When ilmenite-type zinc metatitanate (calculated at 600 K) is calculated with r²SCAN, the lattice thermal conductivity κL in the a direction is 3.5 W m⁻¹ K⁻¹, the lattice thermal conductivity along the b axis is 3.5 W m⁻¹ K⁻¹ and the κ_lat (c axis) is 2.7 W m⁻¹ K⁻¹. We ran r2SCAN+U on MgTaMoO₆ (P4₂nm) and found that its mean atomic volume is 11.2 Å³ per atom. We ran r²SCAN on lutetium orthoniobate (P2/c) (calculated at 600 K) and found that its third- to second-order force ratio F3/F2 in percent at classical thermal displacements is 19, its 4ph percentage of the scattering rate of heat-carrying modes is 9 and its tunnelling contribution as a percentage of thermal conductivity is 19. We ran r²SCAN on Nd4O4Se3 (Amm2) and found that its electronic part of the relative permittivity (εel) is 7.30, its lattice contribution to the permittivity ε_latt is 13.8, its refractive index (RI) is 2.70, its optical anisotropy Δn is 1.171, its reflectivity below the band gap is 0.211 and its electronic polarisability is 35.7 Å³ per formula unit. When p-type carriers in Ca₃SnH₂ (Cmcm) is calculated with r2SCAN + spin-orbit coupling (remark: The undoped crystal's own electrons and holes change the coefficient by 10 μV/K or more up to 10¹⁹ per cm³ at 600 K and up to 10²⁰ at 900 K, and the second set's often at heavier doping and lower temperature too. Those values, of which some even have their sign reversed, hang on the gap, and on giving electrons and holes the same relaxation time. r2SCAN usually makes a gap too narrow. HSE06 gives these bands a gap of 0.51 eV), the maximum power factor divided by relaxation time at room temperature is 8.3 ×10¹⁰ W/(m K² s), the maximum power factor divided by relaxation time at 600 K is 21 ×10¹⁰ W/(m K² s) and the maximum power factor divided by relaxation time at 900 K is 31 ×10¹⁰ W/(m K² s). We ran r2SCAN+rVV10 on ordered CrSI₀.₅Br₀.₅ (Pmm2) (calculated at 600 K) and found that its 50% quantile of the κL-weighted phonon frequency distribution is 71 1/cm and its 90% quantile of the κL-weighted phonon frequency distribution is 205 1/cm. We ran r²SCAN on SrAlSi (P6̄m2) and found that its critical temperature for superconductivity with Coulomb parameter μ* = 0.10 is 6.2 K and its critical temperature for superconductivity with Coulomb parameter μ* = 0.16 is 3.5 K. When RbLuO₂ (R3̄m) is calculated with r²SCAN, the mean atomic volume is 16.2 Å³ per atom. Experimentally, RbLuO2 (R-3m) has a volume of 15.98 Å³/atom (diffraction).